Simulation summary

Formula & Symmetry & Case & experiment & Functional & Remark & Result \\
\hline
Rb$_2$N$_2$F & C2/m, no. 12 & +3.6% shear strain between [001] and [010] & - & r²SCAN & - & density of electronic states g(E) within roughly 0.2 eV on either side of the Fermi level 0.484 states/eV per atom; strain energy per atom 1.150 meV per atom; shearing stress (τ) 0.471 GPa \\
Y$_5$NiSe$_4$ & I4/m, no. 87 & +0.8% biaxial strain in the (001) plane & - & r²SCAN & - & density of electronic states g(E) within roughly 0.2 eV on either side of the Fermi level 0.690 states/eV per atom; strain energy per atom 1.608 meV per atom; average in-plane stress (tensile positive) 1.265 GPa \\
LaTiZr$_6$ & P-6m2, no. 187 & - & - & r²SCAN & - & density of electronic states g(E) within roughly 0.2 eV on either side of the Fermi level 0.862 states/eV per atom \\
NaCl-type ThN & - & - & - & AM05 & - & density of electronic states g(E) within roughly 0.2 eV on either side of the Fermi level 0.488 states/eV per atom; Fermi velocity averaged over the Fermi surface 7.092 10⁵ m/s \\
MgScIr$_4$ & F-43m, no. 216 & -0.5% uniaxial strain along [111] & - & r²SCAN & - & density of electronic states g(E) within roughly 0.2 eV on either side of the Fermi level 0.846 states/eV per atom; strain energy per atom 0.373 meV per atom; σ (uniaxial, tension positive) -1.470 GPa \\
Ti$_2$Ir$_2$In & P4/mbm, no. 127 & - & - & TASK & - & density of electronic states g(E) within roughly 0.2 eV on either side of the Fermi level 0.610 states/eV per atom \\
Zr2GePTe2 & P-4m2 & - & - & rSCAN & - & density of electronic states g(E) within roughly 0.2 eV on either side of the Fermi level 0.235 states/eV per atom \\
Fe$_3$Ge & Pm-3m, no. 221 & +3% biaxial strain in the (001) plane & unstrained Fe3Ge (Pm-3m): ordered moment = 2.2 μB (for Fe, by magnetisation measurements) & GGA-PBEsol & - & density of electronic states g(E) within roughly 0.2 eV on either side of the Fermi level 0.803 states/eV per atom; Fermi velocity averaged over the Fermi surface 2.312 10⁵ m/s; spin polarization P close to the Fermi level -63.76 %; highest spin moment of any atom 2.299 μB; strain energy per atom 7.078 meV per atom; average in-plane stress (tensile positive) 2.597 GPa \\
LaAuZnBi2 & P3m1 & - & - & DFT-LDA & doubtful: the average over energy may be far from the value at the Fermi level itself, and can even change the other way & density of electronic states g(E) within roughly 0.2 eV on either side of the Fermi level 0.068 states/eV per atom \\
SnSi$_8$C & R3m, no. 160 & at 3 GPa & - & GGA-PBEsol & doubtful & density of electronic states g(E) within roughly 0.2 eV on either side of the Fermi level 0.169 states/eV per atom \\
TiCo$_4$Ge$_3$ & I4/mmm, no. 139 & -2.4% biaxial strain in the (001) plane & - & r²SCAN & - & density of electronic states g(E) within roughly 0.2 eV on either side of the Fermi level 0.332 states/eV per atom; spin polarization P close to the Fermi level 74.52 %; highest spin moment of any atom 1.044 μB \\
Sr$_2$Rh$_2$Fe & Immm, no. 71 & - & - & GGA-PBEsol & not the ground state & density of electronic states g(E) within roughly 0.2 eV on either side of the Fermi level 0.897 states/eV per atom; spin polarization P close to the Fermi level -34.17 %; highest spin moment of any atom 2.768 μB \\
Mn$_2$Au$_3$Al & P4mm, no. 99 & - & - & DFT-LDA & - & density of electronic states g(E) within roughly 0.2 eV on either side of the Fermi level 0.717 states/eV per atom; spin polarization P close to the Fermi level -53.94 %; highest spin moment of any atom 3.738 μB \\
Ru3CuAl2 & P3m1 & - & - & r²SCAN & - & density of electronic states g(E) within roughly 0.2 eV on either side of the Fermi level 0.845 states/eV per atom; Voigt–Reuss–Hill shear modulus 86.94 GPa; VRH Young's modulus 229.2 GPa; elastic stiffness coefficient c$_{11}$ 352.7 GPa; elastic stiffness coefficient c$_{12}$ 160.6 GPa; elastic stiffness coefficient c$_{13}$ 113.2 GPa \\
LaEuAg$_2$Cu$_2$Ge$_4$ & C222, no. 21 & on the lattice of SrEuAg2Cu2Ge4 & - & HSEsol & - & density of electronic states g(E) within roughly 0.2 eV on either side of the Fermi level 0.237 states/eV per atom; spin polarization P close to the Fermi level 5.21 %; highest spin moment of any atom 6.937 μB \\
MgPtGa & I4mm, no. 107 & - & - & r²SCAN & - & density of electronic states g(E) within roughly 0.2 eV on either side of the Fermi level 0.262 states/eV per atom; Fermi velocity averaged over the Fermi surface 8.773 10⁵ m/s \\